Computed values

Task: estimate the DFT (r2SCAN) result for Hf replacing Y (HfY) in YWO$_{4}$ in C2/c (substituted fraction x = 1/4).
Answer: unit cell dimension a 6.720 Å, b 10.83 Å, lattice constant c 5.034 Å, mean dopant–neighbour distance over the 8 closest atoms 2.231 Å and change in average atomic volume -2.729 %

Q: What does DFT (r2SCAN) give for V$_{2}$SiN$_{2}$S$_{2}$ in P-6m2?
A: The unit cell dimension a is 3.007 Å, the lattice constant c is 10.31 Å, the crystal density is 4.565 g/cm^3, the mean nearest-neighbour (NN) spacing is 2.073 Å and the minimum atomic pair distance r$_{min}$ is 1.736 Å.

Q: What does DFT (r2SCAN) give for La$_{2}$Ni$_{2}$Ga in C2/c?
A: The unit cell dimension a is 9.506 Å, the b is 5.565 Å, the lattice constant c is 8.008 Å, the crystal density is 7.552 g/cm^3, the mean nearest-neighbour (NN) spacing is 2.694 Å and the β (conventional cell) is 105.2 deg.

Task: estimate the DFT (r2SCAN) result for SrNi$_{2}$Si$_{2}$ in I4/mmm.
Answer: unit cell dimension a 4.049 Å and lattice constant c 10.21 Å

Q: What does r²SCAN+rVV10 give for NbMoSeTe3 in P3m1?
A: The unit cell dimension a is 3.562 Å and the lattice constant c is 13.85 Å.

Q: What does hybrid DFT (HSE06) give for KLi$_{2}$AcBi$_{2}$ in P-3m1?
A: The unit cell dimension a is 4.896 Å, the lattice constant c is 9.230 Å, the crystal density is 6.048 g/cm^3, the mean nearest-neighbour (NN) spacing is 3.081 Å and the minimum atomic pair distance r$_{min}$ is 2.842 Å.

Task: estimate the DFT (r2SCAN) result for Zr$_{3}$Co in Cmcm.
Answer: unit cell dimension a 3.245 Å, b 10.76 Å, lattice constant c 9.065 Å, crystal density 6.978 g/cm^3, mean nearest-neighbour (NN) spacing 2.578 Å and average distance from Zr to its 2 nearest neighbors 2.582 Å
In experiments on it, a = 3.27, b = 10.84, c = 8.95 Å (diffraction, on the paper's own axes) and the density is 7.07 g/cm³ (PuBr3 (BRe3) type).

Task: estimate the hybrid DFT (HSE06) result for MgCd$_{2}$Hg$_{2}$S$_{5}$ in I-4m2.
Answer: unit cell dimension a 4.153 Å, lattice constant c 29.07 Å, crystal density 5.369 g/cm^3, mean nearest-neighbour (NN) spacing 2.523 Å and minimum atomic pair distance r$_{min}$ 2.461 Å